With DFT (PBEsol), we obtain for Ba2CoSi in R3m a single-crystal elastic constant C13 of 3.32 GPa, a single-crystal elastic constant C33 of 28.17 GPa, a single-crystal elastic constant C44 of 1.22 GPa and a Poisson's ratio (Voigt–Reuss–Hill average) of 0.363.
Calculations on AgLi4NBr2 in R-3m with MACE-MPA-0 (machine-learned potential) yield a volume of 17 Å³ per atom.
With MACE-MPA-0 (machine-learned potential), we obtain for rock-salt GeSe in Fm-3m a volume of 23 Å³ per atom. Experimentally, GeSe (Pnma) has a volume of 22.91 Å³/atom (diffraction).
Calculations on ZrTiNi2Ge4 in P4mm (at a pressure of 5 GPa) with MS0 yield a computed electronic band gap of 0.0 eV.
Calculations on 2H-NbS2 in P63/mmc ((0001) in-plane biaxial strain of +2.4%, no out-of-plane cell relaxation) with GFN1-xTB (tight binding) (remark: doubtful: it relaxed to a cell whose proportions differ from the given one's by over 8%; without LO-TO splitting) yield a highest optical phonon frequency at Γ of 319 cm^-1. Experiment gives unstrained NbS2 (3-layer polytype, R3m) a highest zone-centre phonon of 450 cm⁻¹ (Raman spectroscopy).
Calculations on LiLaTe2 in R-3m with PET-MAD-S 1.6 (machine-learned potential) yield a lowest ω_opt(Γ) (< 0 if imaginary) of 88.19 cm^-1.
Calculations on CuAgCdGeTe4 in I-4 with rev-vdW-DF2 yield a computed electronic band gap of 0.0 eV.
With LDA+SOC, we obtain for ordered GaTe0.5S0.5 in R3m (at a pressure of 4 GPa) a computed electronic band gap of 0.2 eV.
Calculations on IrSnSe4 in C2/m (+1.6% biaxial strain in the (100) plane, other dimensions held) with HSE06+D3(BJ) yield a computed electronic band gap of 0.0 eV.
Calculations on MgRh5 in P-62m (same cell size and shape as MgCu5) with DFT (PBEsol) yield a bulk resistivity × MFP, c direction of 11.37 10⁻¹⁶ Ω m².
Calculations on MgLaNS in R3m with DFT (r2SCAN) yield a volume of 18 Å³ per atom.
With PBEsol+D3(BJ), we obtain for SnSe2 in P-4m2 a volume of 27 Å³ per atom. As measured, SnSe2 (P-3m1) has a volume of 25.64 Å³/atom (diffraction).
Calculations on KBaLaWO6 in F-43m with DFT (PBEsol) yield a computed electronic band gap of 2.5 eV.
Calculations on CoMn3B2 in Fmm2 (on the lattice of PdMn3B2) with DFT (r2SCAN) yield a computed electronic band gap of 0.0 eV.
Calculations on ZrCuGe in P63/mmc with DFT (PBEsol) yield a (ρλ)_ab of 22.55 10⁻¹⁶ Ω m², a bulk resistivity × MFP, c direction of 10.32 10⁻¹⁶ Ω m², a Poisson's ratio (Voigt–Reuss–Hill average) of 0.278, an isotropic aggregate VP of 5.546 km/s, a transverse wave speed cT in a polycrystalline solid of 3.077 km/s and a Debye characteristic temperature from elastic data of 405.3 K.
With SevenNet-0 (machine-learned potential), we obtain for SrMg2O3 in Immm an E_form of -2.7 eV per atom.
Calculations on CsRbGa2S4 in C2 with HSE06+BSE yield a binding energy E_bind of the lowest momentum-direct exciton of 0.722 eV and a refractive index n at 589 nm with electron-hole interaction of 2.142.
Calculations on CdO in R3m with PET-OMAD-S (machine-learned potential) (remark: without LO-TO splitting) yield a highest optical phonon frequency at Γ of 446 cm^-1. As measured, CdO (rocksalt, Fm-3m) has a highest zone-centre phonon of 262 cm⁻¹ (infrared measurements).
Calculations on Ti4C2SbP in P-6m2 with AM05 yield a density of electronic states g(E) within roughly 0.2 eV on either side of the Fermi level of 0.496 states/eV per atom.
With DFT (LDA), we obtain for Ca4N2HI in R-3m an average electron effective mass of 0.68 m_0.
With hybrid DFT (HSE06), we obtain for SrCdSi in I-4m2 (remark: without LO-TO splitting) a highest optical phonon frequency at Γ of 362 cm^-1.
With mBEEF, we obtain for InGa2NAs2 in Imm2 (remark: doubtful: it includes the strain energy of another functional's geometry) an E_form of -0.2 eV per atom.
Calculations on Na2PbHgCl6 in R3 with LAK yield a volume of 27 Å³ per atom.
Calculations on BaLaS2F in P4/nmm (+0.5% isotropic strain within the (100) plane) with hybrid DFT (HSE06) (remark: without LO-TO splitting) yield a highest optical phonon frequency at Γ of 373 cm^-1.